Calculated properties

Q: What does HSE06+D3 give for KPS2 in C2/c?
A: The volume per atom is 27 Å³/atom.

Q: What does DFT (r2SCAN) give for BeGa4As4Te in R3m?
A: The volume per atom is 23 Å³/atom.

Task: estimate the DFT (r2SCAN) result for PdHgCd2 intermetallic in Fm-3m.
Answer: volume per atom 19 Å³/atom

Q: What does DFT (r2SCAN) give for the rubidium silver oxide Rb3AgO2 in Ibam?
A: The volume per atom is 24 Å³/atom.
Measurements on Rb3AgO2 (P212121) find a volume of 24.55 Å³/atom (diffraction).

Task: estimate the r2SCAN+rVV10 result for NaTl3Te4 in I422.
Answer: volume per atom 32 Å³/atom

Q: What does r2SCAN+rVV10 give for the yttrium germanide YGe3 in Cmcm?
A: The volume per atom is 21 Å³/atom.

Q: What does r2SCAN+rVV10 give for BaSi2Se5 in Fd-3m?
A: The volume per atom is 29 Å³/atom.

Q: What does r2SCAN+D3 give for Zn4Rb2As3H in P-3m1?
A: The volume per atom is 23 Å³/atom.

Task: estimate the r2SCAN+D4 result for SeBr4 in I4/mmm.
Answer: volume per atom 29 Å³/atom
Experimentally, SeBr4 (P31c) has a volume of 34.18 Å³/atom (diffraction).

Q: What does DFT (r2SCAN) give for Li2TiSiO5 in Pmn21?
A: The volume per atom is 10 Å³/atom.

Task: estimate the r2SCAN+D4 result for the zirconium telluride Zr2Te5 in Pmm2.
Answer: volume per atom 33 Å³/atom

Task: estimate the DFT (r2SCAN) result for BiTl2SbS4 in Pm.
Answer: volume per atom 27 Å³/atom